r²SCAN predicts that Ga4SiGe3O14 (R-3m) has a volume of 9 Å³ per atom. r²SCAN predicts that GeSiS2Se2 (C2, monoclinic) has a volume of 25 Å³ per atom. r²SCAN gives Al3PTe2 (I4/mmm, tetragonal) a volume of 23 Å³ per atom. GGA-PBEsol predicts that wurtzite ZnTe (P63mc) (+1.5% uniaxial strain along [11-20]) has a volume of 28 Å³ per atom. As measured, unstrained ZnTe (P63mc) has a volume of 27.59 Å³/atom (diffraction). HSE gives MgOsO4 (Pnc2) a volume of 11 Å³ per atom. LAK predicts that Mg3InN (Pm-3m, cubic) has a volume of 17 Å³ per atom. EAM (force field) predicts that Ni3Au3Ag2 (Fmm2, orthorhombic) has a volume of 15 Å³ per atom. r²SCAN predicts that PbSi4C5 (I-4, tetragonal) has a volume of 12 Å³ per atom.